Computed values

With BLYP, we obtain for IrRh4Al5 in P4/m a density of states within about 0.2 eV of the Fermi level of 0.274 states/eV per atom.
With r²SCAN, we obtain for eta-AuSn4 in Ccce (remark: doubtful: it includes the strain energy of another functional's geometry) a formation energy of 0.02 eV/atom. In the lab, AuSn4 (η, Aea2) shows a formation enthalpy of -38.7 kJ/mol (273 K).
With PBEsol, we obtain for AgF6Li2 in P-42_1m a density of states within about 0.4 eV of the Fermi level of 0.562 states/eV per atom and an energy relative to the P42/mnm order of 121.9 meV/atom.
Calculations on Sb3Se2Te in P-3m1 with PBE+D3(BJ) yield a formation energy of -0.17 eV/atom.
Calculations on heazlewoodite (nickel subsulphide) (biaxially strained by +1.5% in the (0001) plane) with LDA (VWN) yield a density of states within about 0.2 eV of the Fermi level of 0.424 states/eV per atom.
With PBE0, we obtain for Ba2O6SnTi in Fm-3m (biaxially strained by +1.6% in the (001) plane) a computed smallest direct gap of 5.178 eV.
With PBEsol+D3(BJ), we obtain for AuCuTe in Cmcm a density of states within about 0.2 eV of the Fermi level of 0.223 states/eV per atom.
Calculations on Hg2SSe in P-4m2 (keeping the Cd2SSe lattice) with r²SCAN yield a mean distance to the nearest neighbour of 2.582 Å and a mean distance from the Hg site to its 4 nearest neighbours of 2.603 Å.
With PBEsol, we obtain for VGe2Sb in R3m a lattice constant a of 3.631 Å, a lattice constant c of 20.11 Å, a density of 6.896 g/cm³ and a mean distance to the nearest neighbour of 2.571 Å.
With PBEsol, we obtain for AuPdSn8 in C222 (biaxially strained by +2% in the (001) plane) a volume of 24.7 Å³/atom.
With PBE, we obtain for C5Ti8 in R-3m a volume of 12.4 Å³/atom.
Calculations on SrPbTi2O6 in Pmm2 (+2.4% uniaxial strain along [010]) with PBE yield a volume of 13.6 Å³/atom.
With MACE-MPA-0 (machine-learned potential), we obtain for K2O6SbTa in Fm-3m a volume of 13.0 Å³/atom.
Calculations on caesium-I with PBEsol yield a volume of 108.1 Å³/atom. As measured, it has a volume of 110.45 Å³/atom (5 K, diffraction).
With GFN1-xTB (tight binding), we obtain for GeSi5N8 in I-4 (+1% biaxial strain in the (110) plane) a computed band gap of 3.49 eV.
Calculations on C2NbV in P4/mmm with PBEsol yield a volume of 10.1 Å³/atom.
With PBE, we obtain for a 2D slab of hafnium nitride iodide (HfNI) a lattice constant a of 3.705 Å, a mean distance to the nearest neighbour of 2.450 Å and a height between the outermost atoms of 6.952 Å.
Calculations on CoNi2Si6 in Immm (+3% [100] uniaxial strain, lateral dimensions fixed) with PBEsol (remark: doubtful) yield an energy relative to the unstrained cell of 10.05 meV/atom.
Calculations on IrRu4 in Cm (-1.5% [010] uniaxial strain) with PBEsol yield a density of states within about 0.2 eV of the Fermi level of 0.774 states/eV per atom, an energy relative to the unstrained cell of 5.656 meV/atom and a uniaxial stress, positive in tension of -8.878 GPa.
With PBEsol, we obtain for VMoN2 in P-3m1 (+2.4% biaxial strain in the (0001) plane) a volume of 9.5 Å³/atom.
Calculations on AlO6Sc2Y in P-6m2 (at 16 GPa) with r²SCAN (remark: doubtful) yield a hole mass (harmonic mean over directions) of 1.964 m_e.
Calculations on Co2Fe in P-6m2 with r²SCAN yield a density of states within about 0.2 eV of the Fermi level of 1.009 states/eV per atom, a spin polarisation near the Fermi level of -75.24 % and a largest spin moment on one atom of 2.622 μB.
With PBEsol, we obtain for GeSi7W3Zr in I4mm (keeping the W3MoGeSi7 lattice) a density of states within about 0.4 eV of the Fermi level of 0.250 states/eV per atom.
With B3LYP, we obtain for Ga2PAs in Ima2 a computed band gap of 2.30 eV. As measured, Ga2PAs (alloy, F-43m) has a band gap of 2.0 eV (300 K).